First-principles data

[GGA-PBE] indium tantalum selenide InTaSe₄ (P2/m): electronic DOS in a window of about ±0.2 eV centered on the Fermi energy = 0.231 states/eV per atom
[LDA (VWN)] chalcopyrite copper gallium selenide, +1.6% biaxial strain in the (001) plane: calculated bandgap energy = 0.0 eV [measured: unstrained CuGaSe2 (I-42d): band gap 1.7 eV (experimental value quoted from Samanta)]
[GGA-PBE] hcp osmium, +3% biaxial strain in the (11-20) plane (remark: without LO-TO splitting): highest phonon wavenumber at q = 0 (without LO–TO splitting) = 169 cm⁻¹
[GGA-PBEsol] Ga2AlP3 (Cmc21): lattice parameter a = 3.843 Å, b-axis length = 19.95 Å, lattice parameter c = 6.326 Å, theoretical density = 3.552 g/cm^3, ⟨dNN⟩ = 2.354 Å, minimum first-shell distance around Ga = 2.350 Å
[rigid-ion Morse (force field)] titanium tin oxide Ti₂SnO₆ (C2), +2% biaxial strain in the (001) plane (remark: doubtful): avg. in-plane stress (+ = tension) = 1.220 GPa
[PET-MAD-S 1.6 (machine-learned potential)] ordered Hf₀.₅Zr₀.₅O₂ (Pmmn), -1% biaxial strain in the (001) plane: E_strained − E_unstrained = 4.157 meV/atom, avg. in-plane stress (+ = tension) = -6.026 GPa
[GGA-PBE] titanium tantalum nitride TiTaN (Cmmm): electronic DOS in a window of about ±0.2 eV centered on the Fermi energy = 0.555 states/eV per atom
[r2SCAN+rVV10] HgGeNP (P-6m2), on the lattice of HgSiNP: electronic DOS in a window of about ±0.2 eV centered on the Fermi energy = 0.898 states/eV per atom
[GGA-PBEsol] beta-quartz germanium oxide (P6₂22): theoretical density = 3.530 g/cm^3, ⟨dNN⟩ = 1.736 Å, lattice parameter a = 5.378 Å, lattice parameter c = 5.895 Å, minimum nearest-neighbour distance for Ge = 1.736 Å [measured: GeO2 (α, tetragonal, P42/mnm): density 6.239 g/cm³ (293 K)]
[HSE06@PBE] ordered GeS₀.₂₅Se₀.₇₅ (Pm), -2.4% biaxial strain in the (001) plane, other dimensions held: calculated bandgap energy = 0.8 eV [measured: GeS0.25Se0.75 (alloy, Pnma): band gap 1.27 eV (nanostructure, diffuse reflectance)]
[SevenNet-0 (machine-learned potential)] hafnium vanadium titanium oxide HfVTi₂O₈ (Cmmm), -0.8% uniaxial strain along [100]: E_strained − E_unstrained = 0.720 meV/atom, uniaxial stress σ (positive in tension) = -2.582 GPa
[GGA-PBE] strontium hafnium zirconium oxide Sr₂HfZrO₆ (P4/mmm): C33 = 321.6 GPa, C44 = 76.37 GPa
[HSE06@PBE] magnesium tin oxide MgSnO₂ (P4mm): calculated bandgap energy = 2.3 eV
[PET-OMAD-S (machine-learned potential)] Ru-Ir compound Ru₄Ir₃ (P3m1), at 12 GPa: average volume per atom = 13 Å³ per atom
[r²SCAN] cesium mercury selenide Cs₂HgSe (Fm3̄m): average volume per atom = 40 Å³ per atom
[GGA-PBE] indium gallium phosphide InGa₅P₆ (Cm): calculated lowest direct band-gap energy E_dir = 1.544 eV
[DFT-LDA] ordered PbS₀.₅Se₀.₅ (P4/nmm): average volume per atom = 26 Å³ per atom
[PET-MAD-S 1.6 (machine-learned potential)] niobium titanium oxide NbTi₅O₁₂ (C2/m): average volume per atom = 11 Å³ per atom
[GGA-PBEsol] Ag2CeAs2 (P-3m1): harmonic average of the effective mass of holes over crystal directions = 0.842 m_e
[r²SCAN] Mo2S3Se, sheet, +2.4% biaxial strain in its plane: E_strained − E_unstrained = 16.62 meV/atom, average in-plane stress (tensile positive) = 3.688 N/m
[PET-OMat-S (machine-learned potential)] W2MoSi6 (C222) (remark: without LO-TO splitting): highest phonon wavenumber at q = 0 (without LO–TO splitting) = 414 cm⁻¹
[PBE0] matlockite-type PbFI: calculated lowest direct band-gap energy E_dir = 3.916 eV
[r²SCAN] silver manganese nickel oxide Ag₄MnNi₃O₈ (R3̄m): maximum local spin moment = 3.030 μB
[GGA-PBE] Sc2MoN2O2 (P-6m2), at 2.5 GPa: lattice parameter a = 3.239 Å, lattice parameter c = 9.358 Å, theoretical density = 4.803 g/cm^3, ⟨dNN⟩ = 2.102 Å, mean distance between the scandium site and the 6 closest atoms = 2.265 Å
[GFN1-xTB (tight binding)] ordered Ga₀.₈₇₅Al₀.₁₂₅P (P4̄m2), +1.2% biaxial strain in the (001) plane: E_strained − E_unstrained = 2.038 meV/atom, avg. in-plane stress (+ = tension) = 1.219 GPa
[LAK] Ta2Nb3As5 (R-3m): electronic DOS in a window of about ±0.2 eV centered on the Fermi energy = 0.732 states/eV per atom
[GGA-PBEsol] TiSi4C5 (Imm2): average volume per atom = 11 Å³ per atom
[rev-vdW-DF2] w-boron nitride: calculated bandgap energy = 5.2 eV [measured: BN (phase not stated): band gap 6.0 eV]
[GGA-PBEsol] strontium lead titanium oxide SrPbTi₂O₆ (P4/mmm): C33 = 332.0 GPa, C44 = 107.0 GPa, ν (Hill average) = 0.259, vL (polycrystal) = 6.997 km/s, transverse elastic wave velocity in the polycrystal = 3.989 km/s, Debye characteristic temperature from elastic data = 578.0 K
[WC] barium hafnium lead oxide Ba₃HfPb₂O₉ (P4/mmm) (remark: doubtful: it includes the strain energy of another functional's geometry): enthalpy of formation = -2.3 eV/atom
[GGA-PBEsol] dimanganese phosphide (P6̄2m), no spin (remark: doubtful: it includes the strain energy of another functional's geometry): energy relative to the FM-initialized state = 111.2 meV per Mn atom
[GGA-PBE] Sn₂Ge₂P₂IBr, free-standing 2D crystal: harmonic average of the effective mass of holes over crystal directions = 0.508 m_e